Simulation summary

DFT-r2SCAN predicts that W8Mo (I4/mmm) has a bulk modulus of 315 GPa.
DFT-r2SCAN predicts that Ti6Ga2P (P-62m) has a bulk modulus of 139 GPa.
DFT-r2SCAN predicts that Ba4ScRu3O12 (R-3m) has a bulk modulus of 125 GPa.
r2SCAN+U predicts that tavorite-type LiFe(SO4)F has a bulk modulus of 61 GPa.
r2SCAN+U gives ScAlV2O6 (P1) a bulk modulus of 219 GPa.
DFT-r2SCAN predicts that Pt2Ag2Au5 (P-1) has a bulk modulus of 164 GPa.
DFT-r2SCAN predicts that AgIn2S4 (Fd-3m) has a bulk modulus of 71 GPa.
DFT-r2SCAN predicts that CaAgP (P-62m) has a bulk modulus of 73 GPa.
DFT-r2SCAN predicts that FeB (Cmcm) has a bulk modulus of 256 GPa. In the lab, FeB (Pnma) shows a bulk modulus of 248 GPa (powder, X-ray diffraction in a diamond anvil cell to 24 GPa).
DFT-r2SCAN gives LaAgGaAl2 (Imm2) a bulk modulus of 81 GPa.
DFT-r2SCAN gives MnCo5Al6 (Cmmm) a bulk modulus of 162 GPa.
DFT-r2SCAN gives BaPt4Al4 (I4/m) a bulk modulus of 115 GPa.